PET-MAD-S 1.6 (machine-learned potential) predicts that TiV in P-6m2, #187 has a ΔHf of 0.19 eV per atom.

optB88-vdW gives L12 TiZn3 in Pm-3m a ΔHf of -0.22 eV per atom.

PET-OMat-S (machine-learned potential) predicts that Ti2TaW3 in P3m1, #156 (-0.8% biaxial strain in the (0001) plane) has a volume of 16.4 Å³ per atom.

HSE06 predicts that TiSnS3Se in P3m1, #156 (remark: doubtful: the step to a band edge, which was taken from another method's bands, may not hold here) has a theoretical VBM–CBM gap of 0.53 eV.

PBE gives a sheet of LiF2 (on the lattice of AgF2) a thickness d from the bottommost to the topmost atom of 0.000 angstrom.

r2SCAN predicts that MnO2 in P42nm has a volume of 9.2 Å³ per atom. Experimentally, MnO2 (P42/mnm) has a volume of 9.25 Å³/atom (diffraction).

PBE predicts that HfTaNbC3 in P3m1, #156 (-3% uniaxial strain along [0001]) has a lattice parameter a of 3.231 angstrom, a c-axis length of 7.613 angstrom, a crystallographic density Dx of 11.78 g/cm^3, a mean NN distance of 2.244 angstrom, a shortest C–neighbor distance in the first coordination shell of 2.221 angstrom and a distance from C to its farthest first-shell neighbor of 2.296 angstrom.

PET-OMAD-S (machine-learned potential) gives zinc blende CdTe in F-43m, #216 a bulk modulus K of 41 GPa. Experiment gives it a bulk modulus of 42.4 GPa (cubic, 298 K).

r2SCAN gives TaHfN in P31m, #157 (on the lattice of TaNbN) a mean NN distance of 2.152 angstrom and a Hf-site bond length averaged over the 3 nearest neighbours of 2.180 angstrom.

r2SCAN predicts that an isolated sheet of GeSc2Se2Te2 (remark: doubtful: it includes the strain energy of another functional's geometry) has a ΔHf of -1.22 eV per atom.

PBEsol predicts that BaSrNCl in R3m, #160 has a frequency of the lowest Γ-point optical mode (negative values denote imaginary frequencies) of 81.93 cm^-1.

PBE gives Pb2TiSnO6 in Pmm2, #25 a conduction-band effective mass of 0.61 mₑ.

PET-OMat-S (machine-learned potential) predicts that Cu3CTe in Amm2 (remark: doubtful; without LO-TO splitting) has a highest optical phonon frequency at Γ of 580 cm^-1.

optB88-vdW gives Al2PBi in R-3m (+2.4% biaxial strain in the (0001) plane) a theoretical VBM–CBM gap of 0.00 eV.

PBEsol predicts that CuPdCo4Pt2 in P2/m, #10 has a ΔHf of 0.06 eV per atom.

revPBE+D3(BJ) predicts that orthorhombic tridymite (SiO2) in C2221 (+4.5% uniaxial strain along [010]) has a conduction-band effective mass of 0.89 mₑ. Experimentally, SiO2 (amorphous) has an electron mass of 0.5 m_e (film, tunnelling effective mass, thermally grown thin oxide, Fowler-Nordheim tunnelling).

PET-OMat-S (machine-learned potential) predicts that LaAlSi in I41md, #109 (+2% biaxial strain in the (001) plane) has a volume of 23.6 Å³ per atom.

GFN1-xTB (tight binding) gives BN in F-43m (+1% biaxial strain in the (001) plane) (remark: without LO-TO splitting) a highest optical phonon frequency at Γ of 996 cm^-1. Experimentally, unstrained BN (zinc blende, F-43m) has a highest zone-centre phonon of 1055 cm⁻¹ (UV Raman).

PBE gives MnFeNi2 in Pmmm, #47 (-3.6% biaxial strain in the (001) plane) a magnetization M of 0.00 μB/atom.

MACE-MPA-0 (machine-learned potential) gives HfRu2IrO8 in Pmmm, #47 (+1.5% biaxial strain in the (100) plane) a volume of 11.7 Å³ per atom.

PBEsol predicts that GaAlNP in P3m1, #156 has a lattice parameter a of 3.480 angstrom, a c-axis length of 11.61 angstrom, a crystallographic density Dx of 3.864 g/cm^3 and a mean NN distance of 2.044 angstrom.

PBE gives In3GaAl2Sb6 in P-4m2, #115 (remark: doubtful: it includes the strain energy of another functional's geometry) a ΔHf of -0.12 eV per atom.

mBJ predicts that CdSiAs2 in I-42d, #122 (on the lattice of ZnSiAs2) (remark: doubtful) has a conduction-band effective mass of 0.34 mₑ.

r2SCAN+SOC gives V2O5 in R-3m, #166 (remark: doubtful: it relaxed to a cell whose proportions differ from the given one's by over 8%) a theoretical minimum direct band gap of 2.301 eV. In experiments on V2O5 (Pmmn), the smallest direct gap is 2.3 eV (powder, diffuse reflectance).